{"formula": "ordered Mg₀.₂₅Hg₀.₅Zn₀.₂₅Te", "sg": "P3m1", "case": "+2.25% shear, axes [11-20] and [0001]", "xc": "evGW0@r²SCAN", "computed smallest direct gap [eV]": 0.884}
{"formula": "Hf2Ti2CN3", "sg": "Pmmm", "case": "on the lattice of Hf2Zr2CN3", "xc": "AM05", "average DOS within approximately ±0.2 eV of the Fermi level [states/eV per atom]": 0.379}
{"formula": "GaAl5SbAs5", "sg": "P3m1", "case": "-4.5% biaxial strain in the (0001) plane", "xc": "SevenNet-0 (machine-learned potential)", "lowest ω_opt(Γ) (< 0 if imaginary) [cm⁻¹]": 34.20}
{"formula": "Hf₃S₂Se₃Te", "sg": "Cm", "case": "using the Mo₃S₂Se₃Te cell parameters", "xc": "r²SCAN+D3(BJ)", "mean NN distance [angstrom]": 2.528, "average distance from the Hf site to its 6 nearest neighbors [angstrom]": 2.603}
{"formula": "Ta₄Mo₃", "sg": "R-3m", "xc": "r²SCAN+D3(BJ)+SOC", "average DOS within approximately ±0.2 eV of the Fermi level [states/eV per atom]": 0.686}
{"formula": "RbMgCuSe2", "sg": "P2/c", "case": "on the lattice of KMgCuSe2", "xc": "r2SCAN meta-GGA", "remark": "without LO-TO splitting", "ω_max(Γ) [cm⁻¹]": 337}
{"formula": "BaPbC₄N₄S₄", "sg": "C2", "xc": "r2SCAN meta-GGA", "mean atomic volume [Å^3/atom]": 20.4}
{"formula": "Mg2YAg3", "sg": "P4/mmm", "xc": "DFT-LDA", "ΔH_f [eV atom⁻¹]": -0.28}
{"formula": "YSc₅Al₄", "sg": "P4/mmm", "xc": "HSE06 hybrid DFT", "remark": "doubtful: the average over energy may be far from the value at the Fermi level itself, and can even change the other way", "average DOS within approximately ±0.2 eV of the Fermi level [states/eV per atom]": 0.546}
{"formula": "Pb3Ge7", "sg": "R3m", "xc": "r2SCAN meta-GGA", "lowest ω_opt(Γ) (< 0 if imaginary) [cm⁻¹]": 15.74}
{"formula": "CaGa₂Se₂Te₂", "sg": "Cccm", "xc": "HISS", "lowest ω_opt(Γ) (< 0 if imaginary) [cm⁻¹]": 36.28}
{"formula": "BaCa2Mg", "sg": "Fm-3m", "xc": "HSE06 hybrid DFT", "remark": "without LO-TO splitting", "ω_max(Γ) [cm⁻¹]": 144}
{"formula": "ordered CdSnAs₀.₅P₁.₅", "sg": "C2", "xc": "DFT-LDA", "Voigt–Reuss–Hill shear modulus [GPa]": 31.86, "E_VRH [GPa]": 82.28, "polycrystalline Poisson's ratio ν (Hill average)": 0.291, "longitudinal sound speed in the polycrystalline material [km/s]": 4.549, "speed of sound (shear waves, polycrystal) [km/s]": 2.469}
{"formula": "Cs2InScS4", "sg": "P-3m1", "xc": "PET-MAD-S 1.6 (machine-learned potential)", "ΔH_f [eV atom⁻¹]": -1.56}
{"formula": "Cu₂MgSiS₄", "sg": "I-42m", "xc": "HSE06 hybrid DFT", "computed bandgap [eV]": 3.00, "observed": "Cu2MgSiS4 (Pmn21): band gap = 3.2 eV (powder, UV/Vis/NIR diffuse reflectance)"}
{"formula": "ZrNi2Si2", "sg": "I4/mmm", "xc": "HSEsol", "computed bandgap [eV]": 0.00}
{"formula": "TaMn₂S₆", "sg": "C2/m", "xc": "HSE12", "maximum local spin moment [μB]": 3.595}
{"formula": "HgBe₃S₂Se₂", "sg": "Cmm2", "xc": "GGA-PBEsol", "Debye temperature derived from elastic moduli [K]": 336.8}
{"formula": "Ta₂VMo₂", "sg": "R-3m", "xc": "r2SCAN meta-GGA", "lowest ω_opt(Γ) (< 0 if imaginary) [cm⁻¹]": 153.0}
{"formula": "Y₃ZrO", "sg": "Pm-3m", "xc": "r2SCAN meta-GGA", "mean atomic volume [Å^3/atom]": 22.7}
{"formula": "Ba₂AuAlO₄", "sg": "P4/mmm", "xc": "GGA-PBEsol", "remark": "doubtful", "hole conductivity effective mass (directional harmonic mean) [m₀]": 1.387}
{"formula": "CaC2-type barium peroxide", "case": "+1.2% shear, axes [001] and [110]", "xc": "GGA-PBEsol", "energy relative to the unstrained structure [meV atom⁻¹]": 0.224, "shearing stress [GPa]": 0.373}
{"formula": "V₃Se₂", "sg": "I4/mmm", "xc": "HSE06 hybrid DFT", "computed bandgap [eV]": 0.00}
{"formula": "Ti₃Nb₂Pd", "sg": "P4/mmm", "xc": "HSE06 hybrid DFT", "remark": "doubtful: it includes the strain energy of another functional's geometry", "ΔH_f [eV atom⁻¹]": -0.17}
{"formula": "Be₃ZnSe₄", "sg": "P-43m", "xc": "GGA-PBEsol", "static ε_r": 8.5}
{"formula": "bismuth oxytelluride (Bi₂O₂Te)", "sg": "I4/mmm", "case": "ε_biax = -0.8% in the (110) plane", "xc": "GGA-PBEsol", "mean atomic volume [Å^3/atom]": 19.7}
{"formula": "MgSc₂Ru", "sg": "P4/mmm", "case": "using the MgSc₂Zr cell parameters", "xc": "PBEsol+DMFT", "largest long-lived d-shell local moment in the paramagnetic state [μB]": 0.000, "largest unscreened (instantaneous) d-shell local moment [μB]": 1.448, "quasiparticle mass renormalisation": 1.018}
{"formula": "YFBr₂", "sg": "P6₃/mmc", "xc": "HSE06+D3", "unit cell dimension a [angstrom]": 3.959, "cell parameter along the c axis [angstrom]": 14.36, "ρ [g cm⁻³]": 4.564, "mean NN distance [angstrom]": 2.635}
{"formula": "TaPt₂Ag", "sg": "I4/mmm", "case": "using the HfPt₂Ag cell parameters", "xc": "HSE06 hybrid DFT", "lowest ω_opt(Γ) (< 0 if imaginary) [cm⁻¹]": 92.51}
{"formula": "WTiSe3Te", "sg": "P3m1", "case": "-1.5% biaxial strain in the (0001) plane", "xc": "r²SCAN+D3(BJ)", "average DOS within approximately ±0.4 eV of the Fermi level [states/eV per atom]": 0.380, "energy relative to the unstrained structure [meV atom⁻¹]": 5.605, "mean in-plane stress σ_∥ (positive = tensile) [GPa]": -2.700}
{"formula": "ordered Ba₀.₅Ca₀.₅Y₂", "sg": "P4/mmm", "xc": "HSE06 hybrid DFT", "remark": "without LO-TO splitting", "ω_max(Γ) [cm⁻¹]": 160}
{"formula": "ordered Cs₁.₅K₀.₅LiP", "sg": "Pm", "xc": "vdW-DF", "computed bandgap [eV]": 0.90}